Crystal; Symmetry; System; measured; Theory; Remark; Result
TaNbVN3; P3m1, no. 156; uniaxial [0001] strain of +3%, laterally clamped; -; DFT (PBE); doubtful; DOS within ~0.2 eV of E_F 0.096 states/eV per atom
Ti2Pt2SiGe; P-4m2, no. 115; -2.4% uniaxial deformation along [100]; -; DFT (PBEsol); -; "length of lattice vector c 5.970 Å; density 9.662 g/cm^3; mean nearest-neighbour (NN) spacing 2.522 Å; distance from platinum to the closest atom in its first coordination shell 2.504 Å; longest center-to-vertex distance in the Pt coordination polyhedron 2.574 Å; average Poisson strain 0.810 %"
cristobalite-type germania; P4_12_12, no. 92; -; GeO2 (rutile, P42/mnm): highest zone-centre phonon = 870 cm⁻¹ (single crystal, nonpolarized backscattering Raman); DFT (PBE); without LO-TO splitting; maximum zone-center phonon frequency (no LO-TO splitting) 893 cm-1
Mo2SSe3; P3m1; -; -; HSE06@PBE; -; computed E_g 1.10 eV
Ni6MoSi6; P6/mmm, no. 191; -; -; DFT (PBE); without LO-TO splitting; maximum zone-center phonon frequency (no LO-TO splitting) 459 cm-1
Ga3PSb2; P3m1; at 3 GPa; -; PBEsol0; doubtful: the step to a band edge, which was taken from another method's bands, may not hold here; computed E_g 0.27 eV
FeS; P-62c; -; -; r2SCAN+rVV10; doubtful: it includes the strain energy of another functional's geometry; ΔE relative to P63/mmc -65.19 meV/atom
Ti4Pt3RuSi8; Pm, no. 6; -; -; DFT (PBE); -; DOS within ~0.4 eV of E_F 0.621 states/eV per atom
rock-salt BaSe; Fm-3m; at 1.5 GPa; BaSe (Fm-3m) at ambient pressure: highest zone-centre phonon = 100 cm⁻¹ (infrared reflection TO mode); DFT (PBEsol); without LO-TO splitting; maximum zone-center phonon frequency (no LO-TO splitting) 118 cm-1
AsRuO3; R3m; -1.6% biaxial strain in the (0001) plane; -; PET-MAD-S 1.6 (machine-learned potential); -; V/N 13.2 A^3/atom
Sn3GeSi2N8; Pm, no. 6; -0.75% uniaxial deformation along [010]; -; PET-OMat-S (machine-learned potential); -; V/N 13.8 A^3/atom
LiScS2; R3m, no. 160; -; -; optB88-vdW; doubtful; directionally averaged hole effective mass (harmonic mean) 1.593 m₀
Ge2ZrO6; Immm; -; -; SCAN; -; computed smallest valence-to-conduction band gap at the same k-point 1.435 eV
LiC; Immm; -1.5% biaxial strain in the (100) plane; -; GW (G0W0@PBEsol); -; computed E_g 5.38 eV
antimony(III) telluride; -; free-standing 2D crystal; -; r2SCAN meta-GGA; -; E_vac − E_CBM 4.32 eV
Hf2Zr3O10; C2/m, no. 12; under +1.5% shear between [001] and [010]; -; r2SCAN meta-GGA; doubtful; directionally averaged hole effective mass (harmonic mean) 0.711 m₀